Calculated properties

| formula | space group | system | method | remark | result | lab value |
|---|---|---|---|---|---|---|
| hexagonal diamond Si | - | - | r²SCAN | - | mean atomic volume 20.1 Å³/atom | Si (Fd-3m): volume = 20.02 Å³/atom (300 K, diffraction) |
| KVBr5Cl | Imm2 | - | HSE06 | - | mean atomic volume 34.5 Å³/atom | - |
| Cr3Si-type AlMo₃ | - | - | r²SCAN | - | mean atomic volume 15.2 Å³/atom | - |
| O3-CoNaO₂ | - | +2% biaxial strain parallel to (0001), zero out-of-plane strain | PET-MAD-S 1.6+D3(BJ) (machine-learned potential) | - | strain-induced change in total energy 9.434 meV per atom; mean in-plane stress (negative in compression) 7.936 GPa | - |
| Ta2Nb3Bi | Amm2 | - | SevenNet-l3i5 (machine-learned potential) | doubtful: it relaxed to a cell whose proportions differ from the given one's by over 8% | mean atomic volume 19.3 Å³/atom | - |
| AlRu₂Sc₃ | P4/mmm | - | SG4 | - | heat of formation -0.53 eV atom⁻¹ | - |
| ScBaSb | P4/nmm | - | PET-OMat-S (machine-learned potential) | - | compression modulus 26 GPa | - |
| SnAg₄Au | C2/m | - | r²SCAN+rVV10 | - | D(E) averaged from about 0.2 eV below to about 0.2 eV above EF 0.259 states/eV per atom | - |
| MoPt2-type Pt₂V | - | -2.25% biaxial strain parallel to (010), zero out-of-plane strain | HSEsol | without LO-TO splitting | highest phonon wavenumber at q = 0 (without LO–TO splitting) 272 1/cm | - |
| Nb4C3N | Cmmm | - | HSE06 | doubtful: it includes the strain energy of another functional's geometry | heat of formation -0.81 eV atom⁻¹ | - |
| RuSrBa₂O₆ | I4/m | -1.5% biaxial strain parallel to (001), zero out-of-plane strain | GGA-PBEsol | not the ground state; without LO-TO splitting | highest phonon wavenumber at q = 0 (without LO–TO splitting) 750 1/cm | - |
| Au₂Mn | Immm | in the unit cell of MnPt₂ | TPSS | - | magnetic moment per atom 1.32 μB/atom | unstrained Au2Mn (I4/mmm): saturation moment per atom = 1.16 μB (in a saturating field, field-induced ferromagnetic state, above 20 kOe) |
| PtPdSi₂ | Pmn2₁ | in the unit cell of CoPtSi₂ | r²SCAN | - | mean nearest-neighbour (NN) spacing 2.366 Å; average Pd-site bond length (10 nearest neighbors) 2.568 Å | - |
| Nb₂W₂Ta | I4/mmm | - | r²SCAN+SOC | - | mean atomic volume 17.0 Å³/atom | - |
| YAgOSe | P4/nmm | - | HSE06 | - | calculated minimum direct band gap 2.017 eV | - |
| ordered Al₀.₅Ga₀.₅P | P4̄m2 | (2,2) superlattice | GGA-PBEsol | - | mean atomic volume 20.3 Å³/atom | - |
| SnSrF₆ | P312 | applied [112̄0]–[11̄00] shear of +3.6% | GGA-PBEsol | - | strain-induced change in total energy 0.469 meV per atom; shear stress component 0.242 GPa | - |
| ThCu₂Br₆ | P3̄1m | - | BEEF-vdW | without LO-TO splitting | highest phonon wavenumber at q = 0 (without LO–TO splitting) 178 1/cm | - |
| ZrScN₂ | R3̄m | - | r²SCAN | - | intrinsic resistivity at 300 K 13.4 μΩ·cm | - |
| Sr2WO5 | C2/c | +1.2% biaxial strain in the (001) plane | HSE06 | - | highest Γ-point phonon frequency of the simulation cell 939.9 1/cm; strain-induced change in total energy 1.524 meV per atom; mean in-plane stress (negative in compression) 1.477 GPa | - |
| ordered Sn₀.₂₅Si₀.₇₅ | P3̄m1 | under an applied pressure of 6 GPa | PET-OMat-S (machine-learned potential) | - | direction-averaged lattice contribution to the thermal conductivity at 300 K 23.09 W/(m·K); lattice contribution to the thermal conductivity normal to the c axis at 300 K 26.36 W/(m·K); κL along the c axis at 300 K 16.56 W/(m·K); average κL at 300 K (isotopically pure) 24.02 W/(m·K) | - |
| rutile GeO₂ | - | +2% [110] uniaxial strain | r²SCAN | - | strain-induced change in total energy 4.965 meV per atom; uniaxial stress σ (positive in tension) 8.319 GPa | - |
| Cu₄LaSrSi₄ | Cmmm | - | TPSS | doubtful: it includes the strain energy of another functional's geometry | heat of formation -0.45 eV atom⁻¹ | - |
| tetragonal GaAgS₂ | - | -1.2% [110] uniaxial strain | HSE06 | - | mean atomic volume 21.7 Å³/atom | unstrained GaAgS2 (I-42d): volume = 21.15 Å³/atom (diffraction) |